theta-Al2Cu (space group I4/mcm, #140), pressurized to 6 GPa by PBEsol (remark: without LO-TO splitting) → top zone-centre optical mode 357 cm⁻¹
fluorite ceria, biaxially strained by +2.25% in the (001) plane by PBEsol (remark: without LO-TO splitting) → top zone-centre optical mode 448 cm⁻¹; vs expt.: unstrained CeO2 (cubic fluorite, Fm-3m): highest zone-centre phonon = 464 cm⁻¹ (ceramic, 300 K, Raman scattering)
tetragonal La2O2Te (lanthanum oxytelluride) (space group I4/mmm, #139), biaxially strained by +1.5% in the (001) plane by PBEsol (remark: without LO-TO splitting) → top zone-centre optical mode 401 cm⁻¹
Al4PN3 (space group R3m) by PBEsol (remark: without LO-TO splitting) → top zone-centre optical mode 728 cm⁻¹
B1 lithium hydride by PET-OMAD-S (machine-learned potential) (remark: without LO-TO splitting) → top zone-centre optical mode 541 cm⁻¹; vs expt.: highest zone-centre phonon = 590.4 cm⁻¹ (zone-centre TO phonon)
Tl (space group P63/mmc) by PBEsol (remark: without LO-TO splitting) → top zone-centre optical mode 88 cm⁻¹
B2 ZrRu by PBEsol (remark: without LO-TO splitting) → top zone-centre optical mode 192 cm⁻¹
ferroelectric LiNbO3 (space group R3c), at 4 GPa by PET-OMAD-S (machine-learned potential) (remark: without LO-TO splitting) → top zone-centre optical mode 878 cm⁻¹; vs expt.: LiNbO3 (R-3) at ambient pressure: highest zone-centre phonon = 738 cm⁻¹ (powder, Raman scattering)
cubic ZnTe (zinc telluride) (space group F-43m, #216) by PBEsol (remark: without LO-TO splitting) → top zone-centre optical mode 186 cm⁻¹; vs expt.: highest zone-centre phonon = 177 cm⁻¹ (zinc blende, single crystal, 300 K, off-resonance Raman)
hcp Ru (space group P63/mmc) by LDA (remark: without LO-TO splitting) → top zone-centre optical mode 273 cm⁻¹
hcp hafnium by PET-OMAD-S (machine-learned potential) (remark: without LO-TO splitting) → top zone-centre optical mode 116 cm⁻¹
tetragonal barium peroxide (space group I4/mmm, #139), biaxially strained by -1.2% in the (001) plane by PBEsol (remark: without LO-TO splitting) → top zone-centre optical mode 917 cm⁻¹; vs expt.: unstrained BaO2 (I4/mmm): highest zone-centre phonon = 843 cm⁻¹ (powder, Raman)
MoVC2 (space group P-3m1) by PET-OMAD-S (machine-learned potential) (remark: without LO-TO splitting) → top zone-centre optical mode 679 cm⁻¹
rhombohedral In4P3As (space group R3m, #160) by PBEsol (remark: without LO-TO splitting) → top zone-centre optical mode 324 cm⁻¹
cubic perovskite RbZnF3 (space group Pm-3m) by PET-OMAD-S (machine-learned potential) (remark: without LO-TO splitting) → top zone-centre optical mode 371 cm⁻¹
trigonal Al2PSb (space group P3m1, #156), biaxially strained by -4.5% in the (0001) plane by PBEsol (remark: without LO-TO splitting) → top zone-centre optical mode 424 cm⁻¹
α-diplatinum silicide by SevenNet-l3i5 (machine-learned potential) (remark: doubtful: this method may have relaxed the cell to another structure than the given one; without LO-TO splitting) → top zone-centre optical mode 280 cm⁻¹
ZrWAlC (space group P-6m2) by PBEsol (remark: without LO-TO splitting) → top zone-centre optical mode 657 cm⁻¹
TaSiC2 (space group P-4m2) by SevenNet-0 (machine-learned potential) (remark: without LO-TO splitting) → top zone-centre optical mode 682 cm⁻¹
zincblende zinc selenide (space group F-43m, #216), pressurized to 2 GPa by PBE (remark: without LO-TO splitting) → top zone-centre optical mode 206 cm⁻¹; vs expt.: ZnSe (zinc blende, F-43m) at ambient pressure: highest zone-centre phonon = 205 cm⁻¹ (powder, 300 K, Raman scattering)
NbTiMo2 (space group Fm-3m) by r2SCAN (remark: without LO-TO splitting) → top zone-centre optical mode 269 cm⁻¹
trigonal yttrium oxyfluoride by PBEsol (remark: without LO-TO splitting) → top zone-centre optical mode 482 cm⁻¹
tetragonal ScInN2 (space group I-42d, #122) by PET-OMat-S (machine-learned potential) (remark: without LO-TO splitting) → top zone-centre optical mode 587 cm⁻¹
half-Heusler VFeSb, pressurized to 8 GPa by PBEsol (remark: without LO-TO splitting) → top zone-centre optical mode 305 cm⁻¹